Within vdW-DF-C09, a two-dimensional crystal of monoclinic LuNbSe6 (Pm, no. 6) (thickness of 2 layers) (remark: doubtful) is found to have a work function of 5.6 eV.

Within vdW-DF-cx, the C54 Si2Ti (001) surface (Fddd, no. 70) (8.5 Å thick film) is found to have a work function of 3.8 eV. In experiments on Si2Ti (Fddd), the work function is 3.95 eV.

Within DFT (PBEsol), the epsilon-H2Ti (101) surface (10.1 Å thick film) is found to have a work function of 4.2 eV.

The (001) facet of lautite (AsCuS) (8.0 Å thick film) was studied in DFT (PBEsol), where its work function equals 4.9 eV.

The (001) surface of rock-salt TiC (Fm-3m) (12.9 Å film) was studied in DFT (PBEsol), where its work function equals 4.6 eV. Measurements on it find a work function of 3.8 eV ((001) face, experiment quoted from Oshima et al.).

The (110) surface of RuZnB4 (Pmm2) (9.8 Å film) was studied in DFT (PBE), where its work function equals 4.3 eV.

Within DFT (PBEsol), the hexagonal close-packed Ru (10-10) surface (7.0 Å thick film) is found to have a work function of 5.0 eV. Experimentally, it has a work function of 4.6 eV (single crystal, (10-10) face, recommended from several methods).

Within r2SCAN+SOC, the orthorhombic B2Ru2Th (001) surface (Fddd, no. 70) (7.5 Å thick film) is found to have a work function of 3.1 eV.

Within vdW-DF, the (110) surface of TiTaGe2Si2 (F222) (4.2 Å film) is found to have a work function of 4.3 eV.

the orthorhombic Ge2Si4W3 (010) surface (Fmm2, no. 42) (20.8 Å thick film) was studied in DFT (PBE), where its work function equals 4.3 eV.

the rhombohedral CNb2O (10-10) surface (R-3m, no. 166) (4.6 Å thick film) was studied in DFT (PBE), where its work function equals 4.3 eV.

the tetragonal FeMn (101) surface (P4/mmm, no. 123) (7.9 Å thick film) was studied in DFT (PBEsol) (remark: doubtful), where its work function equals 5.1 eV.

Within DFT (PBE), the orthorhombic HfPtSi (001) surface (Pnma, no. 62) (11.3 Å thick film) is found to have a work function of 4.1 eV.

Within DFT (PBEsol), the (001) facet of manganosite (MnO) (4.3 Å thick film) (remark: not the ground state) is found to have a work function of 3.1 eV.

The (100) surface of IrPtGeSi (Pmn21) (7.2 Å film) was studied in vdW-DF2, where its work function equals 4.8 eV.

Within HSE06 hybrid DFT, the (001) surface of SrSi2 (P4132) (9.7 Å film) is found to have a work function of 3.8 eV.